{"formula": "hexagonal terbium indate", "sg": "P6_3cm, no. 185", "xc": "revPBE", "cell volume per atom [Å³ per atom]": 14.8, "experiment": "volume = 14.14 Å³/atom (273 K, diffraction)"}
{"formula": "orthorhombic yttrium orthoferrite", "xc": "HSEsol", "ion-clamped dielectric constant": 5.03}